Computed values

According to r2SCAN+rVV10, alpha-magnesium bismuthide has a volume of 27.6 Å³/atom.

At the r2SCAN0 level, GdAs (Fm-3m) shows a volume of 25.6 Å³/atom. Experiment gives it a volume of 25.08 Å³/atom (diffraction).

At the BEEF-vdW level, antimony telluroiodide (#12) shows a volume of 40.5 Å³/atom. When it is measured, the volume is 34.63 Å³/atom (diffraction).

According to revPBE, platinum diselenide (#164) (remark: it relaxed far from the starting structure) has a volume of 35.8 Å³/atom. Experimentally, PtSe2 (P-3m1) has a volume of 20.18 Å³/atom (diffraction).